DFT results

| formula | space group | system | method | remark | result | experiment |
|---|---|---|---|---|---|---|
| VC | Fm-3m | on the lattice of TiC | GGA-PBEsol | - | density of states within about 0.2 eV of the Fermi energy 0.661 states/eV per atom; mean Fermi velocity ⟨vF⟩ 4.130 10⁵ m/s; isotropic shear modulus μ (Hill approximation) 157.6 GPa; Hill Young's modulus EH 369.9 GPa; C11 386.6 GPa; C12 90.10 GPa | unstrained VC (Fm-3m): shear modulus 157 GPa (298 K), Young's modulus 430 GPa (polycrystal, ultrasonic) |
| VTe2 | - | sheet | GGA-PBE | doubtful | density of states within about 0.2 eV of the Fermi energy 0.605 states/eV per atom; near-EF spin polarization 8.83 % | - |
| tetragonal scandium titanium nitride (ScTiN2) | P4/mmm, #123 | - | LDA | - | density of states within about 0.2 eV of the Fermi energy 0.278 states/eV per atom; mean Fermi velocity ⟨vF⟩ 6.784 10⁵ m/s | - |
| B2 TaRu | - | - | GGA-PBEsol | - | density of states within about 0.2 eV of the Fermi energy 1.535 states/eV per atom; mean Fermi velocity ⟨vF⟩ 3.480 10⁵ m/s | - |